ScAgTe2 (P-42_1m, #113); PET-OMat-S (machine-learned potential); average lattice thermal conductivity at 300 K: 1.050 W/m-K; κ_lat ⊥ c at 300 K: 1.101 W/m-K; lattice contribution to the c-axis thermal conductivity at 300 K: 0.948 W/m-K; Tr(κL)/3 at 300 K with zero isotopic mass variance: 1.052 W/m-K
Cd5HgS6 (P31m, #157); PET-OMat-S (machine-learned potential); average lattice thermal conductivity at 300 K: 3.533 W/m-K; κ_lat ⊥ c at 300 K: 3.439 W/m-K; lattice contribution to the c-axis thermal conductivity at 300 K: 3.721 W/m-K; Tr(κL)/3 at 300 K with zero isotopic mass variance: 3.600 W/m-K
wurtzite boron nitride; PET-OMAD-S (machine-learned potential); average lattice thermal conductivity at 300 K: 665.3 W/m-K; κ_lat ⊥ c at 300 K: 681.0 W/m-K; lattice contribution to the c-axis thermal conductivity at 300 K: 634.0 W/m-K; Tr(κL)/3 at 300 K with zero isotopic mass variance: 1158 W/m-K; vs observed: BN (cubic, F-43m): thermal conductivity 6 W/(cm K) (300 K); BN (hexagonal (α-BN), P63/mmc): thermal conductivity 2.9 W/(m K) (along c); BN (hexagonal, P63/mmc): thermal conductivity 400 W/(m K) (in the basal plane)
MgZn2SSe2 (I-4m2, #119), +3% biaxial strain in the (100) plane; r2SCAN; average lattice thermal conductivity at 300 K: 10.95 W/m-K; κ_lat ⊥ c at 300 K: 12.47 W/m-K; Tr(κL)/3 at 300 K with zero isotopic mass variance: 11.36 W/m-K
cubic boron monoarsenide (F-43m, #216); r2SCAN; average lattice thermal conductivity at 300 K: 1416 W/m-K; Tr(κL)/3 at 300 K with zero isotopic mass variance: 1667 W/m-K; vs observed: thermal conductivity 1160 W/(m K) (295 K, time-domain thermoreflectance)
GeO (P213); PET-OMat-S (machine-learned potential); average lattice thermal conductivity at 300 K: 5.392 W/m-K; Tr(κL)/3 at 300 K with zero isotopic mass variance: 5.475 W/m-K
LiMgSb (P6_3mc, #186); r2SCAN; average lattice thermal conductivity at 300 K: 4.808 W/m-K; κ_lat ⊥ c at 300 K: 4.638 W/m-K; Tr(κL)/3 at 300 K with zero isotopic mass variance: 4.856 W/m-K
Mg3ZnO4 (C2/m, #12), -1.5% biaxial strain in the (100) plane; PET-OMAD-S (machine-learned potential); average lattice thermal conductivity at 300 K: 14.34 W/m-K; Tr(κL)/3 at 300 K with zero isotopic mass variance: 15.00 W/m-K
2H-stannic sulfide, -1.5% biaxial strain in the (0001) plane; PET-MAD-S 1.6+D3(BJ) (machine-learned potential); average lattice thermal conductivity at 300 K: 11.55 W/m-K; κ_lat ⊥ c at 300 K: 16.49 W/m-K; lattice contribution to the c-axis thermal conductivity at 300 K: 1.674 W/m-K; Tr(κL)/3 at 300 K with zero isotopic mass variance: 11.87 W/m-K; vs observed: SnS2 (P-3m1): thermal conductivity 3.45 W/(m K) (nanostructure, 16 nm, in the basal plane, 295 K, microfabricated thermoelectric measurement platform)
1T-hafnium(IV) selenide (P-3m1, #164), -1% uniaxial strain along [0001]; PET-OMat-S+D3(BJ) (machine-learned potential); average lattice thermal conductivity at 300 K: 6.842 W/m-K; κ_lat ⊥ c at 300 K: 9.090 W/m-K; lattice contribution to the c-axis thermal conductivity at 300 K: 2.346 W/m-K; Tr(κL)/3 at 300 K with zero isotopic mass variance: 6.920 W/m-K
GaAlN2 (R-3m), +2.4% uniaxial strain along [11-20]; PET-OMat-S (machine-learned potential); average lattice thermal conductivity at 300 K: 10.19 W/m-K; κ_lat ⊥ c at 300 K: 10.42 W/m-K; lattice contribution to the c-axis thermal conductivity at 300 K: 9.720 W/m-K; Tr(κL)/3 at 300 K with zero isotopic mass variance: 10.23 W/m-K
CaMg2As2 (P-3m1, #164); PET-MAD-S 1.6 (machine-learned potential); average lattice thermal conductivity at 300 K: 6.793 W/m-K; κ_lat ⊥ c at 300 K: 7.450 W/m-K; lattice contribution to the c-axis thermal conductivity at 300 K: 5.480 W/m-K; Tr(κL)/3 at 300 K with zero isotopic mass variance: 6.889 W/m-K
zincblende germanium carbide; PET-MAD-S 1.6 (machine-learned potential); average lattice thermal conductivity at 300 K: 260.8 W/m-K; Tr(κL)/3 at 300 K with zero isotopic mass variance: 1060 W/m-K
hexagonal dilithium peroxide, +0.8% biaxial strain in the (10-10) plane; r2SCAN; average lattice thermal conductivity at 300 K: 6.739 W/m-K; κ_lat ⊥ c at 300 K: 7.279 W/m-K; lattice contribution to the c-axis thermal conductivity at 300 K: 5.659 W/m-K; Tr(κL)/3 at 300 K with zero isotopic mass variance: 6.809 W/m-K
InAl3P2As2 (P-4m2, #115); PET-OMAD-S (machine-learned potential); average lattice thermal conductivity at 300 K: 14.71 W/m-K; κ_lat ⊥ c at 300 K: 17.82 W/m-K; lattice contribution to the c-axis thermal conductivity at 300 K: 8.493 W/m-K; Tr(κL)/3 at 300 K with zero isotopic mass variance: 14.73 W/m-K
CdHgSe2 (P3m1), 4 + 4 superlattice; r2SCAN (remark: doubtful); average lattice thermal conductivity at 300 K: 0.895 W/m-K; lattice contribution to the c-axis thermal conductivity at 300 K: 0.733 W/m-K; Tr(κL)/3 at 300 K with zero isotopic mass variance: 0.901 W/m-K